First-principles data

At the HSE06 hybrid DFT level, CrPdNi4 [F-43m, No. 216] (remark: not the ground state) shows a mean density of states in a window of roughly ±0.4 eV centred on EF of 0.462 states/eV per atom, a spin polarisation of the electronic states near the Fermi level of -36.62 % and a maximum local spin moment of 3.868 μ_B. At the r2SCAN meta-GGA level, MnAl2 [P4/mmm] shows a mean density of states in a window of roughly ±0.4 eV centred on EF of 0.481 states/eV per atom, a spin polarisation of the electronic states near the Fermi level of -32.88 %, a maximum zone-centre vibrational frequency of the computational cell of 398.8 cm⁻¹ and a maximum local spin moment of 2.275 μ_B. At the HISS level, Mg3CdPt4In4 [P-43m] shows a mean density of states in a window of roughly ±0.4 eV centred on EF of 0.361 states/eV per atom and a ΔH_mix relative to MgPtIn (F-43m) and CdPtIn (F-43m) of -1.794 meV per atom. At the r2SCAN meta-GGA level, CuCdZn5Se7 [R3m] shows a mean density of states in a window of roughly ±0.4 eV centred on EF of 0.227 states/eV per atom. At the r2SCAN meta-GGA level, HfScTi2P2 [P4mm, No. 99] shows a mean density of states in a window of roughly ±0.4 eV centred on EF of 0.550 states/eV per atom, a maximum zone-centre vibrational frequency of the computational cell of 389.0 cm⁻¹ and a ΔH_mix relative to ScTiP (P4/nmm) and HfTiP (P4/nmm) of -3.645 meV per atom. According to DFT-LDA, Ti2NiAl8 [P4/mmm, No. 123] (on the lattice of Zr2NiAl8) has a mean density of states in a window of roughly ±0.4 eV centred on EF of 0.513 states/eV per atom. At the DFT (PBEsol) level, Zr5VAu2 [P-4m2, No. 115] (remark: not the ground state) shows a mean density of states in a window of roughly ±0.4 eV centred on EF of 0.962 states/eV per atom, a spin polarisation of the electronic states near the Fermi level of -2.08 %, a VRH shear modulus G of 65.03 GPa, a polycrystalline Young's modulus (Hill) of 168.3 GPa, a maximum zone-centre vibrational frequency of the computational cell of 256.0 cm⁻¹ and a maximum local spin moment of 0.753 μ_B. According to r2SCAN meta-GGA, RhZnAl4 [I41/amd, No. 141] has a mean density of states in a window of roughly ±0.4 eV centred on EF of 0.359 states/eV per atom. At the rev-vdW-DF2 level, Ti2WAl9 [Fmmm, No. 69] shows a mean density of states in a window of roughly ±0.4 eV centred on EF of 0.297 states/eV per atom. At the r2SCAN meta-GGA level, NiSn4 [Fmmm, No. 69] shows a mean density of states in a window of roughly ±0.4 eV centred on EF of 0.453 states/eV per atom. At the vdW-DF3-opt2 level, Ir4PdAuZn6 [I4/mmm] shows a mean density of states in a window of roughly ±0.4 eV centred on EF of 0.476 states/eV per atom. According to r2SCAN meta-GGA, MgAuAl [F-43m] has a mean density of states in a window of roughly ±0.4 eV centred on EF of 0.376 states/eV per atom and a maximum zone-centre vibrational frequency of the computational cell of 281.9 cm⁻¹. According to DFT-LDA, MnGa4 [Im-3m, No. 229] (+2% biaxial strain in the (001) plane) has a mean density of states in a window of roughly ±0.4 eV centred on EF of 0.524 states/eV per atom and a maximum local spin moment of 0.884 μ_B. Measurements on MnGa4 (Im-3m) find an ordered moment of 0.8 μB (for Mn, at 1.5 K, by neutron powder diffraction, on a polycrystal). According to r²SCAN+rVV10, TiC (titanium carbide) [Immm, No. 71] (on the lattice of TiB) has a mean density of states in a window of roughly ±0.4 eV centred on EF of 0.143 states/eV per atom. According to HISS+SOC, In3Au6Bi2Sb [P1, No. 1] has a mean density of states in a window of roughly ±0.4 eV centred on EF of 0.326 states/eV per atom. At the N12 level, VWGe4 [C2/m] shows a mean density of states in a window of roughly ±0.4 eV centred on EF of 0.367 states/eV per atom. According to DFT-LDA, Ca4IrRhAg2N2 [I4/mmm, No. 139] has a mean density of states in a window of roughly ±0.4 eV centred on EF of 0.391 states/eV per atom and a maximum zone-centre vibrational frequency of the computational cell of 934.4 cm⁻¹. At the DFT (PBEsol) level, Ir3Si [I4/mcm, No. 140] shows a mean density of states in a window of roughly ±0.4 eV centred on EF of 0.584 states/eV per atom. At the HSE06 hybrid DFT level, SrCa2In3Bi6 [C2/m, No. 12] shows a mean density of states in a window of roughly ±0.4 eV centred on EF of 0.393 states/eV per atom and a ΔH_mix relative to SrInBi2 (P4/mmm) and CaInBi2 (P4/mmm) of 0.487 meV per atom. According to OFR2, Cu10InSn [C2/m] (-0.8% biaxial strain in the (010) plane) has a mean density of states in a window of roughly ±0.4 eV centred on EF of 0.284 states/eV per atom. At the HSE12s level, Rh3Al [P4/mbm] (on the lattice of Pd3Al) shows a mean density of states in a window of roughly ±0.4 eV centred on EF of 0.568 states/eV per atom. According to r²SCAN+rVV10, Ni3PdAg [C2/c, No. 15] has a mean density of states in a window of roughly ±0.4 eV centred on EF of 0.910 states/eV per atom, a spin polarisation of the electronic states near the Fermi level of -67.85 % and a maximum local spin moment of 0.842 μ_B. At the r2SCAN meta-GGA level, Ba6Co2NiGe3 [Cm, No. 8] shows a mean density of states in a window of roughly ±0.4 eV centred on EF of 0.612 states/eV per atom, a spin polarisation of the electronic states near the Fermi level of -10.58 % and a maximum local spin moment of 1.743 μ_B. According to DFT-LDA, CrNi5 [Cmmm, No. 65] has a mean density of states in a window of roughly ±0.4 eV centred on EF of 1.570 states/eV per atom and a maximum local spin moment of 0.000 μ_B. At the HSE06 hybrid DFT level, MnFe2In3 [Cmmm, No. 65] shows a mean density of states in a window of roughly ±0.4 eV centred on EF of 0.311 states/eV per atom and a maximum local spin moment of 4.241 μ_B. At the BEEF-vdW level, TiFePt2 [Fmmm, No. 69] shows a mean density of states in a window of roughly ±0.4 eV centred on EF of 0.684 states/eV per atom, a spin polarisation of the electronic states near the Fermi level of -40.62 % and a maximum local spin moment of 2.695 μ_B. At the rMS-RPBEl level, Mg6NiPtPd4 [I4/mmm, No. 139] (-1.6% uniaxial strain along [001]) shows a mean density of states in a window of roughly ±0.4 eV centred on EF of 0.314 states/eV per atom. At the r2SCAN meta-GGA level, TiVRhPt [Pmmm, No. 47] shows a mean density of states in a window of roughly ±0.4 eV centred on EF of 1.052 states/eV per atom, a maximum zone-centre vibrational frequency of the computational cell of 289.4 cm⁻¹ and a ΔH_mix relative to V2RhPt (P4/mmm) and Ti2RhPt (P4/mmm) of 27.15 meV per atom. At the optB88-vdW level, MoW5Ru2C2N2 [C2, No. 5] shows a mean density of states in a window of roughly ±0.4 eV centred on EF of 0.519 states/eV per atom. At the MGGAC level, Sn3InO [Pm-3m, No. 221] shows a mean density of states in a window of roughly ±0.4 eV centred on EF of 0.378 states/eV per atom. At the GAM level, CaMg3Sc2Ag6 [I4mm, No. 107] shows a mean density of states in a window of roughly ±0.4 eV centred on EF of 0.679 states/eV per atom and a ΔH_mix relative to Ca2ScAg3 (P4/mmm) and Mg2ScAg3 (P4/mmm) of 9.503 meV per atom. According to DFT-LDA, Zr2Si (dizirconium silicide) [I4/mcm, No. 140] has a mean density of states in a window of roughly ±0.4 eV centred on EF of 0.574 states/eV per atom.